DFT results

Q: What does Stillinger-Weber (force field) give for trigonal ordered ZnS0.5Se0.5 (space group P3m1, No. 156) (+3% biaxial strain in the (0001) plane)?
A: The strain energy is 15.54 meV/atom and the half-trace of the in-plane stress tensor (compression negative) is 3.839 GPa.

Task: estimate the PBEsol result for half-Heusler LuNiSb (space group F-43m, No. 216) (+3.6% biaxial strain in the (111) plane).
Answer: strain energy 30.19 meV/atom and half-trace of the in-plane stress tensor (compression negative) 6.515 GPa

Task: estimate the PBE result for rhombohedral SrGeS3 (space group R32, No. 155).
Answer: cell volume per atom 24.4 A^3/atom

Task: estimate the PBEsol result for orthorhombic ordered Hf0.25Zr0.25Ti0.5S2 (space group Pmm2, No. 25).
Answer: cell volume per atom 18.1 A^3/atom

Q: What does PW91 give for tetragonal Ba2AgInO4 (space group P4/mmm, No. 123)?
A: The calculated bandgap energy is 1.18 eV.

Task: estimate the PBEsol result for MnCoB2 (space group I-4m2).
Answer: cell volume per atom 7.8 A^3/atom

Task: estimate the PBE+D3(BJ) result for TaTiS2Se2 (space group C2/m) (+0.75% biaxial strain in the (100) plane).
Answer: maximum distance from Ta to its first-shell neighbors 2.577 Å and lattice strain perpendicular to the (100) planes -0.301 %

Q: What does PET-OMat-S (machine-learned potential) give for Eu4HgSnS6 (space group P-3m1)?
A: The lowest zone-centre optic mode frequency (negative when imaginary) is 18.74 cm⁻¹.

Q: What does rVV10 give for 1T-TiSSe?
A: The cell volume per atom is 21.1 A^3/atom.

Q: What does HSEsol give for a sheet of SnSe (remark: doubtful)?
A: The E_vac − E_CBM is 3.05 eV.

Task: estimate the PBEsol result for TlInSSe (space group P4/mmm).
Answer: DOS within ~0.2 eV of EF 0.502 states/eV per atom and Fermi velocity averaged over the Fermi surface 7.228 10⁵ m/s

Q: What does HSE06@PBE give for monoclinic AlB2N3 (space group Cm, No. 8) (at 4 GPa)?
A: The calculated direct band gap is 4.361 eV.

Task: estimate the r2SCAN result for orthorhombic Ba2BiTaO6 (space group Pmm2, No. 25).
Answer: average electron effective mass 1.18 mₑ

Q: What does HSE06@PBE give for TlInS2-II (+6.75% shear strain between [0001] and [11-20])?
A: The calculated direct band gap is 1.617 eV.
Experiment gives unstrained TlInS2 (layered, C2/c) a smallest direct gap of 2.58 eV (10 K, absorption and reflection spectroscopy).

Task: estimate the PBE result for hexagonal MgSe (space group P6_3mc, No. 186).
Answer: average electron effective mass 0.19 mₑ

Task: estimate the PET-MAD-S 1.6 (machine-learned potential) result for trigonal ordered In0.5Ga0.5Sb0.5As0.5 (space group P3m1, No. 156).
Answer: cell volume per atom 28.7 A^3/atom

Q: What does PET-OMat-S (machine-learned potential) give for monoclinic Ti2ZrWSi4 (space group Pm, No. 6)?
A: The bulk modulus B is 160 GPa.

Q: What does rev-vdW-DF2 give for SnGeO2 (space group P4/nmm) (-0.8% biaxial strain in the (001) plane)?
A: The calculated direct band gap is 2.011 eV.

Task: estimate the r2SCANh result for tetragonal PbTiO3 (space group P4mm, No. 99) (+2% biaxial strain in the (001) plane).
Answer: calculated direct band gap 4.032 eV

Q: What does PBE give for hexagonal CuScO2 (space group P6_3/mmc, No. 194) (on the lattice of CuGaO2)?
A: The calculated bandgap energy is 2.00 eV.
When unstrained CuScO2 (3-layer polytype, R-3m) is measured, the optical gap is 3.88 eV (powder, UV-vis absorption spectra).

Q: What does GFN1-xTB (tight binding) give for fluorite-type NiSi2 (remark: without LO-TO splitting)?
A: The maximum zone-center phonon frequency (no LO-TO splitting) is 188 cm⁻¹.

Q: What does PBE give for cubic Lu3ZrSe4 (space group Pm-3m, No. 221) (on the lattice of Lu3ZrS4) (remark: doubtful)?
A: The DOS within ~0.2 eV of EF is 0.543 states/eV per atom.

Q: What does MACE-MPA-0 (machine-learned potential) give for cadmoselite (CdSe)?
A: The cell volume per atom is 30.3 A^3/atom.
Experiment gives it a volume of 28.05 Å³/atom (diffraction).

Task: estimate the PBE+D3(BJ) result for Al8P7Sb (space group Cm) (remark: doubtful).
Answer: average electron effective mass 0.34 mₑ